HSE06+D3 predicts that cubic BAs in F-43m has a calculated band gap Eg of 1.79 eV. As measured, it has a band gap of 1.81 eV (cubic).
optB86b-vdW predicts that InSbO4 in P2/c has a calculated band gap Eg of 1.02 eV.
HSE06 predicts that Cs2MgF4 in I4/mmm has a calculated band gap Eg of 8.44 eV.
DD-r2SCANH with spin-orbit coupling gives SrSbF5 in Pbcm a calculated band gap Eg of 8.31 eV.
HSE06 gives Cu5TeCl3 in R3m a calculated band gap Eg of 1.34 eV.
optB86b-vdW predicts that defect chalcopyrite CdGa2Se4 has a calculated band gap Eg of 1.28 eV. In the lab, it shows a band gap of 2.43 eV.
r²SCAN gives PrRh3Ge7 in P4bm (remark: 4f levels left out) a calculated band gap Eg of 0.00 eV.
GGA-PBE predicts that WC-type MoP has a calculated band gap Eg of 0.00 eV. When it is measured, the band gap is 0 eV (a metal, no gap).
r2SCAN+rVV10 gives Cs2Mg2Mo3O12 in P2_13 a calculated band gap Eg of 4.73 eV.
r²SCAN predicts that ScPt3B in Cmm2 has a calculated band gap Eg of 0.00 eV.
DD-r2SCANH with spin-orbit coupling predicts that HfSnO3 in R-3 has a calculated band gap Eg of 3.75 eV.
HSE06 gives HgZn2F6 in P-31m a calculated band gap Eg of 4.07 eV.
HSE06 predicts that Cu5In2Al3O10 in C2/m has a calculated band gap Eg of 2.66 eV.
HSE06 gives YTiO3I in C2/m a calculated band gap Eg of 2.97 eV.
r2SCAN+rVV10 gives B4O5S in P2_1/m a calculated band gap Eg of 4.56 eV.
HSE06 gives Ba3Dy2O5Cl2 in I4/mmm (remark: 4f levels left out) a calculated band gap Eg of 5.02 eV.
r2SCAN+rVV10 predicts that TlCl3 in C2/m has a calculated band gap Eg of 2.54 eV.
HSE06 gives BaPbTi2O6 in Pmm2 a calculated band gap Eg of 3.40 eV.
HSE06 predicts that Cs2CF6 in P-4 has a calculated band gap Eg of 6.16 eV.
HSE06 predicts that CuBeBr3 in P2221 has a calculated band gap Eg of 3.50 eV.
DD-r2SCANH predicts that SiBS3 in P-3 has a calculated band gap Eg of 3.61 eV.
r²SCAN gives SrIr2Al2 in P4/nmm a calculated band gap Eg of 0.00 eV.
r2SCAN+U gives Ba2NiO3 in Immm a calculated band gap Eg of 1.12 eV.
r2SCAN+rVV10 gives TiGeSi2O8 in P-4m2 a calculated band gap Eg of 4.23 eV.
r²SCAN gives Sr3ScGaO6 in R-3c a calculated band gap Eg of 4.39 eV.
HSE06 predicts that LiZn5SiP9 in Pnma has a calculated band gap Eg of 0.71 eV.
r²SCAN predicts that Ni11Bi3As10 in P2_1/m has a calculated band gap Eg of 0.00 eV.
r2SCAN+rVV10 predicts that HfSnBr6 in R-3 has a calculated band gap Eg of 2.24 eV.
r²SCAN gives Gd3CoNi in C2/m a calculated band gap Eg of 0.00 eV.
r2SCAN+D4 predicts that wolframite-type ZnWO4 has a calculated band gap Eg of 3.29 eV.
HSE06 gives chalcopyrite CuInTe2 a calculated band gap Eg of 1.02 eV. In experiments on it, the band gap is 0.97 eV (single crystal, 293 K, absorption edge from transmission and reflection).
DD-r2SCANH with spin-orbit coupling predicts that SrIF in Pnma has a calculated band gap Eg of 6.49 eV.